Simulation summary

Formula & Space group & Case & Functional & Remark & Result & observed \\
\hline
Ge3SnZr2O9 & Cmmm & under an applied pressure of 12 GPa & r2SCAN+rVV10 & - & conduction-band effective mass 0.39 m_0 & - \\
MnS & I-4m2 & (001) biaxial strain, ε = -2% & hybrid DFT (HSE06) & - & max. atomic spin moment ms 4.362 μB & unstrained MnS (α, Fm-3m): ordered moment 5 μB (for Mn, low temperature, neutron diffraction) \\
B2 TiAu & Pm-3m & - & DFT (r2SCAN) & - & magnetization M 0.6 Bohr magnetons per atom & - \\
TaRe2S5Se & - & two-dimensional structure, uniaxial strain of +2.4% in the sheet plane, transverse to the shortest primitive vector & DFT (PBE) & doubtful & E_vac − EF 4.7 eV & - \\
α-Si3N4 & - & (11-20) biaxial strain, ε = +1% & DFT (PBEsol) & - & cell volume per atom 11 A^3/atom & unstrained Si3N4 (P31c): volume 10.49 Å³/atom (diffraction) \\
CuPt-ordered Ga0.5Al0.5As & - & under uniaxial strain of +0.75% in the [0001] direction & GFN1-xTB (tight binding) & - & lowest zone-center optical phonon frequency (negative if imaginary) 44.75 1/cm & - \\
Sn3PtS8 & R-3m & - & DFT (PBEsol) & - & conduction-band effective mass 0.49 m_0 & - \\
Mo3ReS4Se4 & P3m1 & (0001) biaxial strain, ε = -0.75% & vdW-DF2 & - & density of electronic states g(E) within roughly 0.4 eV on either side of the Fermi level 0.242 states/eV per atom; spin polarisation in the vicinity of the Fermi level 13.84 %; max. atomic spin moment ms 0.330 μB & - \\
TaVO5 & P2/m & on the lattice of TaNbO5 & DFT (r2SCAN) & - & directionally averaged hole effective mass (harmonic mean) 1.748 m_0 & - \\
YAl5N6 & P2/m & - & DFT (PBEsol) & - & formation energy from the elements -1.3 eV atom⁻¹ & - \\
SrSnO3 & Imma & - & PBEsol+D3(BJ) & - & E − E(Pm-3m) -46.74 meV per atom & - \\
alpha-PbO2-type TiO2 & - & - & LAK & doubtful: it includes the strain energy of another functional's geometry & formation energy from the elements -3.4 eV atom⁻¹ & TiO2 (phase not stated): formation enthalpy -3.264 eV/atom (298 K) \\
InGaPAs & P3m1 & - & HSE06+D3(BJ) & - & calculated band gap 0.7 eV & - \\
TiRuPd2Si8 & P2/m & at 4 GPa & SCAN & - & density of electronic states g(E) within roughly 0.4 eV on either side of the Fermi level 0.353 states/eV per atom & - \\
NaGaS2 & P-6m2 & cell parameters taken from InGaS2 & DFT (LDA) & - & density of electronic states g(E) within roughly 0.2 eV on either side of the Fermi level 0.597 states/eV per atom & - \\
cubic perovskite SrCrO3 & - & - & DFT (PBEsol) & - & arithmetic mean of the Voigt and Reuss shear moduli 113.0 GPa; VRH Young's modulus 283.7 GPa; max. atomic spin moment ms 1.549 μB; VRH Poisson's ratio 0.256; longitudinal wave velocity of the polycrystalline aggregate 7.738 km s⁻¹; transverse sound velocity vt of the polycrystalline aggregate 4.434 km s⁻¹ & SrCrO3 (tetragonal perovskite, P4/mmm): ordered moment 0.8 μB (for Cr, minority tetragonal phase) \\
ordered SnS0.75Se0.25 & Imm2 & cell parameters taken from Pb4S3Se & rev-vdW-DF2 & - & calculated direct gap Eg,dir 0.723 eV & SnS0.75Se0.25 (alloy, orthorhombic, Pnma): smallest direct gap 1.2 eV (film, UV-Vis transmission) \\
AgCuAl4 & P4/mmm & - & PET-OMAD-S (machine-learned potential) & - & second-order elastic constant C44 36.58 GPa & - \\
ordered ZnS0.5Te0.5 & P-4m2 & -2.25% equibiaxial strain in (110), other strain components zero & DFT (PBE) & without LO-TO splitting & highest phonon wavenumber at q = 0 (without LO–TO splitting) 264 1/cm & - \\
Ti2AlC MAX phase & - & - & DFT (LDA) & - & cell volume per atom 13 A^3/atom & - \\
GaVO4 & Cmmm & - & DFT (LDA) & - & directionally averaged hole effective mass (harmonic mean) 1.754 m_0 & - \\
ordered Hf0.5Ti0.5Ge & Pmn21 & - & DFT (PBE) & doubtful & density of electronic states g(E) within roughly 0.2 eV on either side of the Fermi level 0.271 states/eV per atom & - \\
RbCuAlN2 & P-4m2 & - & DFT (PBEsol) & - & unit-cell edge length a 3.641 angstrom; length of lattice vector c 6.231 angstrom; mass density 4.100 g/cm³; mean nearest-neighbor separation 2.171 angstrom; shortest center-to-vertex distance in the Cu coordination polyhedron 1.965 angstrom; longest Cu bond length in the first coordination shell 1.965 angstrom & - \\
W4Se5S3 & Cm & -1.2% biaxial strain in the (100) plane & PBE+D3(BJ) & - & E_strain 4.501 meV per atom; mean in-plane stress σ∥ (positive = tensile) -3.228 GPa & - \\
L12-ordered Cu3Ag & - & +2% equibiaxial strain in (001), other strain components zero & PET-OMat-S (machine-learned potential) & without LO-TO splitting & highest phonon wavenumber at q = 0 (without LO–TO splitting) 197 1/cm & - \\
B2 CoFe & - & (001) biaxial strain, ε = -2% & MEAM (force field) & without LO-TO splitting & highest phonon wavenumber at q = 0 (without LO–TO splitting) 296 1/cm & - \\
YIn3N4 & Cmmm & (100) biaxial strain, ε = +0.75% & MACE-MPA-0 (machine-learned potential) & - & E_strain 1.465 meV per atom; mean in-plane stress σ∥ (positive = tensile) 2.304 GPa & - \\
Mo2N & I41/amd & -2.4% biaxial strain in the (001) plane & DFT (PBEsol) & - & unit-cell edge length a 4.115 angstrom; length of lattice vector c 8.149 angstrom; mass density 9.912 g/cm³; mean nearest-neighbor separation 2.058 angstrom; shortest center-to-vertex distance in the Mo coordination polyhedron 2.058 angstrom; longest Mo bond length in the first coordination shell 2.101 angstrom & unstrained Mo2N (tetragonal, I41/amd): a = 4.21, c = 8.06 Å; unstrained Mo2N (β, tetragonal, I41/amd): density 9.3 g/cm³ \\
ordered Sn0.2Ge0.1Si0.7 & Cm & (010) biaxial strain, ε = -2% & GFN1-xTB (tight binding) & - & E_strain 8.816 meV per atom; mean in-plane stress σ∥ (positive = tensile) -2.944 GPa & - \\
Rb3FeF5 & P4/mbm & - & PBE+U & - & formation energy from the elements -2.8 eV atom⁻¹ & - \\
ordered Sn0.1Si0.9 & I-4m2 & - & GFN1-xTB (tight binding) & - & directionally averaged hole effective mass (harmonic mean) 0.250 m_0 & - \\
MnPt3O8 & C2/m & +1.5% biaxial strain in the (001) plane & MACE-MPA-0 (machine-learned potential) & - & E_strain 2.709 meV per atom; mean in-plane stress σ∥ (positive = tensile) 2.291 GPa & - \\